Computed values

1. CsCl-type caesium bromide (Pm-3m), under 2 GPa: r2SCAN+D3(BJ) cell volume per atom 36 Å^3/atom
2. LiH (Fm-3m): vdW-DF-cx cell volume per atom 8 Å^3/atom [experiment: volume 8.16 Å³/atom (diffraction)]
3. 2H-zinc monosulfide, uniaxial strain ∥ [0001]: +2.4%: DFT-PBE cell volume per atom 20 Å^3/atom [experiment: unstrained ZnS (P63mc): volume 19.81 Å³/atom (diffraction)]
4. cubic cadmium difluoride: DFT-PBEsol calculated min. direct gap 3.357 eV [experiment: smallest direct gap 8.4 eV]
5. CaGaSnH (P3m1): DFT-PBEsol (remark: without LO-TO splitting) ω_max(Γ) 1258 cm^-1
6. 2H-stannic sulfide (P-3m1): PBE+D3(BJ) a-axis lattice constant 3.668 angstrom, cell length c 5.782 angstrom, ρ_calc 4.507 g/cc, mean distance to the closest neighbouring atom 2.583 angstrom, shortest bond length from Sn to its first coordination sphere 2.583 angstrom, distance from Sn to its farthest first-shell neighbor 2.583 angstrom [experiment: a = 3.64, c = 5.87 Å (trigonal), density 4.5 g/cm³ (berndtite, synthetic)]
7. YScIn2N4 (yttrium scandium indium nitride) (P4mm): PET-OMat-S+D3(BJ) (machine-learned potential) minimum optical phonon frequency ω_min at the Γ point (imaginary modes negative) 102.4 cm^-1
8. rock-salt SrO (Fm-3m): DFT-HSE06 calculated bandgap 4.9 eV [experiment: band gap 5.8 eV]
9. zinc-blende boron monophosphide, under 5 GPa: DFT-PBE cell volume per atom 11 Å^3/atom [experiment: BP (F-43m) at ambient pressure: volume 11.68 Å³/atom (diffraction)]
10. N2 Si1 W1 (P3m1), same cell size and shape as WAlN2: optB86b-vdW density of electronic states g(E) within roughly 0.2 eV on either side of the Fermi level 0.104 states/eV per atom
11. VC2 (vanadium carbide) (P6/mmm), same cell size and shape as VB2: WC total magnetic moment per atom 0.0 μ_B/atom
12. L12 AuCu3: DFT-PBE cell volume per atom 14 Å^3/atom [experiment: volume 13.08 Å³/atom (diffraction)]
13. L12 TaCo3, uniaxial strain ∥ [001]: +1%: DFT-PBE density of electronic states g(E) within roughly 0.2 eV on either side of the Fermi level 1.003 states/eV per atom, average Fermi velocity 2.432 10⁵ m/s, energy difference ΔE with respect to the unstrained lattice 0.969 meV per atom, uniaxial normal stress (compression negative) 2.532 GPa
14. zinc-blende aluminum monophosphide, uniaxial strain ∥ [001]: +2%: HSE06@PBE calculated bandgap 2.2 eV [experiment: unstrained AlP (F-43m): band gap 2.45 eV (300 K, indirect absorption edge)]
15. B4 C3 (R-3m): DFT-PBEsol modulus of rigidity (Hill average) 178.7 GPa, Hill-averaged Young's modulus 447.0 GPa, elastic stiffness c11 811.8 GPa, elastic stiffness c12 150.9 GPa, elastic stiffness c13 34.49 GPa
16. lonsdaleite elemental silicon: spline MEAM (force field) cell volume per atom 20 Å^3/atom [experiment: Si (Fd-3m): volume 20.02 Å³/atom (diffraction)]